{"formula": "strontium gold antimonide (SrAuSb)", "sg": "P-6m2", "xc": "BEEF-vdW", "atomic volume [Å³ per atom]": 29.7, "measured": "SrAuSb (P63/mmc): volume = 27.40 Å³/atom (diffraction)"}
{"formula": "TaGa2Al3", "sg": "P-4m2", "xc": "r2SCAN+SOC", "atomic volume [Å³ per atom]": 16.7}
{"formula": "CoAsTe", "sg": "Pmn21", "xc": "LDA", "enthalpy of formation [eV per atom]": -0.29}
{"formula": "rubidium lutetium sulfide (RbLuS2)", "sg": "P6_3/mmc", "xc": "r2SCAN", "minimum optical phonon frequency ω_min at the Γ point (imaginary modes negative) [cm-1]": 37.52, "mean clamped-ion dielectric constant": 4.534, "long-wavelength refractive index n_∞ averaged over polarisation directions": 2.129, "birefringence (n_e − n_o)": -0.204}
{"formula": "ordered Sr0.2Ca0.8O", "sg": "C2/m", "xc": "rigid-ion Morse (force field)", "modulus of rigidity (Hill average) [GPa]": 59.34, "E_Hill [GPa]": 150.4, "Voigt-Reuss-Hill Poisson ratio ν_VRH": 0.268, "v_L (polycrystal) [km s⁻¹]": 6.993, "polycrystalline transverse sound velocity [km s⁻¹]": 3.939, "Debye temperature from elastic constants [K]": 538.3}
{"formula": "Li2Hg2PSb", "sg": "R3m", "xc": "TM", "enthalpy of formation [eV per atom]": -0.22}
{"formula": "CaSnF6", "sg": "P312", "xc": "QSGW", "theoretical band gap [eV]": 12.05}
{"formula": "CdHgSTe", "sg": "R3m", "xc": "HSE06", "enthalpy of formation [eV per atom]": -0.44}
{"formula": "bismuth rhodium chloride (BiRhCl6)", "sg": "C2", "case": "on the lattice of BiRhBr6", "xc": "r2SCAN+D3(BJ)", "theoretical minimum direct band gap [eV]": 1.827}
{"formula": "La4N2Te3", "sg": "C2/c", "case": "on the lattice of La4N2Se3", "xc": "PBEsol", "remark": "without LO-TO splitting", "highest-frequency Γ mode without LO–TO splitting [cm-1]": 532}
{"formula": "K3NaTe4O10", "sg": "Pm", "xc": "r2SCAN+D3(BJ)", "electron effective mass [m_0]": 1.20}
{"formula": "In2Ga2AlSb5", "sg": "R3m", "xc": "r2SCAN", "remark": "without LO-TO splitting", "highest-frequency Γ mode without LO–TO splitting [cm-1]": 316}
{"formula": "Cs2CdCl3I", "sg": "I4mm", "xc": "LDA", "atomic volume [Å³ per atom]": 34.1}
{"formula": "barium hafnium lead oxide (Ba3Hf2PbO9)", "sg": "P-3m1", "xc": "r2SCAN", "remark": "without LO-TO splitting", "highest-frequency Γ mode without LO–TO splitting [cm-1]": 786}
{"formula": "Au2SiSb", "sg": "R3m", "case": "on the lattice of Au2GaSb", "xc": "rev-vdW-DF2", "theoretical band gap [eV]": 0.00}
{"formula": "Ba2CaScSb2", "sg": "P-4m2", "xc": "HSE12s", "theoretical band gap [eV]": 0.00}